Computed values

We ran rev-vdW-DF2 on Pb5C3Ge2 (space group P3m1) (under an applied pressure of 3 GPa) and found that its lattice constant a is 3.653 Å, its lattice constant c is 19.24 Å, its density is 9.089 g/cm³, its mean distance to the nearest neighbour is 2.454 Å, its shortest distance from Pb to its first shell of neighbours is 2.258 Å and its longest distance from Pb to its first shell of neighbours is 2.979 Å.

Measurements on unstrained SnO (litharge type (B10), P4/nmm) find a = 3.802, c = 4.836 Å (299 K). Measurements on unstrained SnO (tP4, P4/nmm) find a density of 6.45 g/cm³. When α-SnO ((001) plane strained biaxially by -0.8%) is calculated with PBE+D3(BJ), the lattice constant a is 3.807 Å, the lattice constant c is 4.773 Å, the density is 6.468 g/cm³, the mean distance to the nearest neighbour is 2.236 Å, the shortest distance from Sn to its first shell of neighbours is 2.236 Å and the longest distance from Sn to its first shell of neighbours is 2.236 Å.

When CHfSiO6 (space group P1) is calculated with DFT (PBEsol), the lattice constant a is 4.322 Å, the lattice constant b is 5.034 Å, the lattice constant c is 5.261 Å, the density is 4.923 g/cm³, the mean distance to the nearest neighbour is 1.519 Å and the shortest distance from C to its first shell of neighbours is 1.326 Å.

We ran DFT (PBE) on GeSiO4 (space group P21/c) (+1.2% biaxial strain in the (010) plane) and found that its lattice constant a is 5.233 Å, its lattice constant b is 4.322 Å, its lattice constant c is 5.232 Å, its density is 5.075 g/cm³, its mean distance to the nearest neighbour is 1.809 Å and its shortest distance from Si to its first shell of neighbours is 1.779 Å.

When Fe4Ni (space group Fmmm) is calculated with DFT-LDA, the lattice constant a is 2.808 Å, the lattice constant b is 3.836 Å, the lattice constant c is 19.23 Å, the density is 9.044 g/cm³, the mean distance to the nearest neighbour is 2.375 Å and the shortest distance from Ni to its first shell of neighbours is 2.374 Å.

As measured, ZrO2 (Fm-3m) has a = 5.1 Å (cubic, CaO-stabilized, rounded value) and a density of 5.89 g/cm³ (cubic, single crystal, synthetic gem cubic zirconia). We ran DFT (PBEsol) on cubic ZrO2 (space group Fm-3m) and found that its lattice constant a is 5.054 Å, its density is 6.342 g/cm³ and its mean distance to the nearest neighbour is 2.188 Å.

When Cu3Al3VO8 (space group R-3m) is calculated with PBE+U, the lattice constant a is 5.810 Å and the lattice constant c is 15.38 Å.

In experiments on Cu2ZnSnSe4 (I-4), a = 5.692, c = 11.344 Å (powder X-ray diffraction) and the density is 5.67 g/cm³. When kesterite-type Cu2ZnSnSe4 is calculated with DFT (PBE), the lattice constant a is 5.769 Å, the lattice constant c is 11.53 Å, the density is 5.429 g/cm³, the mean distance to the nearest neighbour is 2.469 Å, the shortest distance from Sn to its first shell of neighbours is 2.620 Å and the longest distance from Sn to its first shell of neighbours is 2.620 Å.

In experiments on unstrained BiOI (P4/nmm), the density is 7.92 g/cm³. In experiments on unstrained BiOI (PbFCl type, P4/nmm), a = 3.985, c = 9.129 Å. We ran PBE+D3(BJ) on tetragonal BiOI (space group P4/nmm) ((001) plane strained biaxially by +0.8%) and found that its lattice constant a is 4.033 Å, its lattice constant c is 9.036 Å, its density is 7.951 g/cm³, its mean distance to the nearest neighbour is 2.700 Å, its shortest distance from I to its first shell of neighbours is 3.379 Å and its longest distance from I to its first shell of neighbours is 4.265 Å.

When Mo2Pt3Pd (space group Pmm2) ((001) plane strained biaxially by +1%) is calculated with DFT (PBEsol), the lattice constant a is 2.768 Å, the lattice constant b is 3.963 Å, the lattice constant c is 8.180 Å, the density is 16.35 g/cm³, the mean distance to the nearest neighbour is 2.703 Å and the shortest distance from Pt to its first shell of neighbours is 2.677 Å.

When SrV2AgO6 (space group Cmmm) is calculated with PBE+U, the lattice constant a is 7.681 Å, the lattice constant b is 7.691 Å and the lattice constant c is 3.876 Å.

We ran r2SCAN meta-GGA on Ti4VCN4 (space group Immm) ((001) plane strained biaxially by +0.8%) and found that its lattice constant a is 3.014 Å, its lattice constant b is 4.249 Å, its lattice constant c is 14.92 Å, its density is 5.395 g/cm³, its mean distance to the nearest neighbour is 2.111 Å and its shortest distance from N to its first shell of neighbours is 2.113 Å.

In the lab, unstrained TiO2 (phase not stated) shows a density of 4.25 g/cm³ (theoretical density). When TiO2 (space group P3221) ((0001) plane strained biaxially by +1.6%) is calculated with DFT (PBE), the lattice constant a is 5.848 Å, the lattice constant c is 6.190 Å, the density is 2.170 g/cm³, the mean distance to the nearest neighbour is 1.826 Å, the shortest distance from Ti to its first shell of neighbours is 1.826 Å and the longest distance from Ti to its first shell of neighbours is 1.826 Å.

We ran DFT (PBEsol) on Ba2ScTaO6 (space group Pmm2) and found that its lattice constant a is 4.084 Å, its lattice constant b is 8.274 Å, its lattice constant c is 4.091 Å, its density is 7.167 g/cm³ and its mean distance to the nearest neighbour is 2.156 Å.

When FeCoC2O6 (space group R-3) ((0001) plane strained biaxially by -1.6%) is calculated with DFT-LDA, the lattice constant a is 4.525 Å, the lattice constant c is 14.66 Å, the density is 4.500 g/cm³, the mean distance to the nearest neighbour is 1.437 Å, the shortest distance from O to its first shell of neighbours is 1.287 Å and the longest distance from O to its first shell of neighbours is 1.287 Å.

We ran DFT (PBE) on Ti4NbN5 (space group C2/m) and found that its lattice constant a is 10.06 Å, its lattice constant b is 3.026 Å, its lattice constant c is 7.435 Å, its density is 5.981 g/cm³, its mean distance to the nearest neighbour is 2.115 Å and its β of the conventional cell is 119.6 °.

We ran r2SCAN meta-GGA on TiWN (space group Cm) (-2.25% biaxial strain in the (001) plane) and found that its lattice constant a is 5.006 Å, its lattice constant b is 8.688 Å, its lattice constant c is 4.877 Å, its density is 11.54 g/cm³, its mean distance to the nearest neighbour is 2.059 Å and its shortest distance from Ti to its first shell of neighbours is 2.029 Å.

When BaCaZr2O6 (space group P4/mmm) (under an applied pressure of 3 GPa) is calculated with DFT (PBE), the lattice constant a is 4.161 Å, the lattice constant c is 8.317 Å, the density is 5.258 g/cm³, the mean distance to the nearest neighbour is 2.236 Å, the shortest distance from O to its first shell of neighbours is 2.032 Å and the longest distance from O to its first shell of neighbours is 2.126 Å.

We ran DFT (PBE) on HfTa2NbN4 (space group Cmmm) and found that its lattice constant a is 6.285 Å, its lattice constant b is 8.887 Å, its lattice constant c is 3.150 Å, its density is 13.01 g/cm³, its mean distance to the nearest neighbour is 2.215 Å and its shortest distance from Nb to its first shell of neighbours is 2.235 Å.

Experiment gives Hg2OI (C2/c) a = 17.603, b = 6.981, c = 6.701 Å (crystal structure determination, on the paper's own axes). When Hg2OI (space group C2/c) (uniaxial strain ∥ [100]: +0.8%) is calculated with PBE+D3(BJ), the lattice constant a is 18.06 Å, the lattice constant b is 7.005 Å, the lattice constant c is 6.642 Å, the density is 8.777 g/cm³, the mean distance to the nearest neighbour is 2.386 Å and the shortest distance from O to its first shell of neighbours is 2.138 Å.

When Ti2TaNbRu4 (space group P4/mmm) (uniaxial strain ∥ [110]: -1%) is calculated with r2SCAN meta-GGA, the lattice constant a is 4.389 Å, the lattice constant c is 6.267 Å, the density is 10.65 g/cm³, the mean distance to the nearest neighbour is 2.692 Å, the shortest distance from Ti to its first shell of neighbours is 2.689 Å and the longest distance from Ti to its first shell of neighbours is 2.704 Å.

In the lab, RbBe2BO3F2 (R32) shows a = 4.434, c = 19.758 Å (R32, single crystal, X-ray diffraction). We ran DFT (PBEsol) on RbBe2BO3F2 (space group R32) and found that its lattice constant a is 4.448 Å, its lattice constant c is 19.81 Å, its density is 2.940 g/cm³, its mean distance to the nearest neighbour is 1.609 Å, its shortest distance from F to its first shell of neighbours is 1.536 Å and its longest distance from F to its first shell of neighbours is 1.536 Å.

When GdYO2 (space group R3m) ((0001) plane strained biaxially by -1%) is calculated with DFT (PBE), the lattice constant a is 3.739 Å, the lattice constant c is 18.63 Å, the density is 6.144 g/cm³, the mean distance to the nearest neighbour is 2.277 Å, the shortest distance from Gd to its first shell of neighbours is 2.332 Å and the longest distance from Gd to its first shell of neighbours is 2.406 Å.

As measured, unstrained NaAlTe2 (I4/mcm) has a = 8.31 Å. We ran DFT (PBEsol) on NaAlTe2 (space group I4/mcm) ((001) plane strained biaxially by -0.5%) and found that its lattice constant a is 8.079 Å, its lattice constant c is 6.788 Å, its density is 4.574 g/cm³, its mean distance to the nearest neighbour is 2.834 Å, its shortest distance from Te to its first shell of neighbours is 2.647 Å and its longest distance from Te to its first shell of neighbours is 2.647 Å.

We ran PBE+U on Lu3VO7 (space group C2221) and found that its lattice constant a is 7.385 Å, its lattice constant b is 10.16 Å and its lattice constant c is 7.166 Å.

When ordered Cd0.5Zn0.5O (space group Pmc21) (uniaxial strain ∥ [001]: +3%) is calculated with DFT (PBE), the lattice constant a is 3.400 Å, the lattice constant b is 5.977 Å, the lattice constant c is 5.727 Å, the density is 5.986 g/cm³, the mean distance to the nearest neighbour is 2.059 Å and the shortest distance from O to its first shell of neighbours is 1.999 Å.

When Ti4IrCo6Ge6 (space group Im-3m) is calculated with DFT (PBE), the lattice constant a is 7.734 Å.

When Sr4HgCdGe2 (space group R-3m) (at 4 GPa) is calculated with DFT (PBEsol), the lattice constant a is 5.299 Å, the lattice constant c is 25.98 Å, the density is 6.377 g/cm³, the mean distance to the nearest neighbour is 3.235 Å, the shortest distance from Hg to its first shell of neighbours is 3.229 Å and the longest distance from Hg to its first shell of neighbours is 3.239 Å.

We ran DFT (PBE) on TbFeAl2B3 (space group P63mc) and found that its lattice constant a is 3.641 Å and its lattice constant c is 17.20 Å.

We ran rev-vdW-DF2 on NbPtSe2Te2 (space group P2/m) and found that its lattice constant a is 6.070 Å, its lattice constant b is 3.713 Å, its lattice constant c is 6.717 Å, its density is 7.706 g/cm³, its mean distance to the nearest neighbour is 2.642 Å and its β of the conventional cell is 93.60 °.

When Ca2TiSnO6 (space group P4/mmm) is calculated with DFT (PBEsol), the lattice constant a is 3.944 Å, the lattice constant c is 7.854 Å, the density is 4.659 g/cm³ and the mean distance to the nearest neighbour is 2.094 Å.

When Ni2TlF6 (space group P42/mnm) is calculated with PBE+U, the lattice constant a is 5.017 Å and the lattice constant c is 9.896 Å.